Calculated properties

We ran r²SCAN+rVV10 on InGaS$_{3}$ (#158) and found that its volume is 22.8 Å³ per atom.

We ran r²SCAN (on a learned potential's structures, which DFT didn't relax again where its forces were small, with any size correction from that potential's own relaxations) on Ba12Zr9Mo2O36 (R-3m) and found that its migration barrier for interstitial Cu along the easiest path is 0.88 eV.

We ran r²SCAN on boron oxide (#60) and found that its net magnetic moment is 0.00 μB per atom.

We ran r²SCAN+rVV10 on InTe (P-6m2) and found that its volume is 35.8 Å³ per atom. Experiment gives InTe (Fm-3m) a volume of 29.22 Å³/atom (diffraction).

We ran r²SCAN+rVV10 on the (101) LaI$_{2}$Cl surface (#11) and found that its surface energy is 0.21 J/m².

We ran r²SCAN+rVV10 on the (001) surface of Rb3CrSe4 (Pnma) and found that its work function is 3.60 eV.

When the (11-22) La$_{3}$Mg$_{3}$Ni$_{2}$Ga surface (#189) (nonmagnetic calculation) is calculated with GGA-PBEsol, the surface energy is 1.06 J/m².

We ran r²SCAN on NaLaCo$_{2}$O$_{5}$ (#11) and found that its shear modulus is 65 GPa and its Young's modulus is 170 GPa.